Simulation summary

[PET-MAD-S 1.6 (machine-learned potential)] SnPb4SeTe4 (space group I4/mmm) (remark: without LO-TO splitting): highest zone-center phonon = 138 cm⁻¹
[LDA] Heusler MnCo₂Si (space group Fm-3m, no. 225), +1% biaxial strain in the (111) plane: volume = 10.6 Å³ per atom; vs experiment: unstrained MnCo2Si (Fm-3m): volume 11.09 Å³/atom (diffraction)
[r²SCAN] Ca₃In₂As₄ (space group C2/m, no. 12): transverse speed of sound in a polycrystal = 2.026 km/s, elastic Debye temperature = 228.9 K
[HSE06+D3(BJ)] 4Hc-TaSe2 (space group P63mc), +0.5% biaxial strain in the (0001) plane: calculated band gap = 0.00 eV; vs experiment: unstrained TaSe2 (P63/mmc): band gap 0 eV (a metal, no gap)
[HSE] ZrMo5 (space group Cmmm): density of states within about 0.2 eV of the Fermi level = 0.372 states/eV per atom, shear modulus (Hill average) = 105.6 GPa, Young's modulus (Hill average) = 276.3 GPa, Poisson's ratio (Hill average) = 0.309, longitudinal speed of sound in a polycrystal = 6.256 km/s, transverse speed of sound in a polycrystal = 3.291 km/s
[GGA-PBEsol] Gd3Al5O12 (space group Ia-3d): magnetic moment = 1.05 μB per atom
[GGA-PBEsol] V₃Ni₂GeSi₄ (space group Amm2, no. 38): density of states within about 0.2 eV of the Fermi level = 0.666 states/eV per atom
[GGA-PBEsol] Al₃B₂As₅ (space group Imm2, no. 44), on the lattice of Ga3B2As5: hole mass (harmonic mean over directions) = 0.213 m_e
[OFR2] CdSn₃O₄ (space group I4mm, no. 107), at 2 GPa: calculated band gap = 0.40 eV
[GGA-PBEsol] spinel CdIn₂O₄, at 4 GPa: volume = 13.5 Å³ per atom; vs experiment: CdIn2O4 (Fd-3m) at ambient pressure: volume 13.75 Å³/atom (diffraction)
[GW (G₀W₀@HSE06)] Al2SiO5 (space group Pnnm), at 16 GPa: calculated band gap = 8.56 eV; vs experiment: Al2SiO5 (andalusite, Pnnm) at ambient pressure: band gap 9.2 eV (300 K, normal-incidence specular reflectance)
[LDA] MnPtPdSi (space group F-43m), at 4 GPa: magnetic moment = 0.96 μB per atom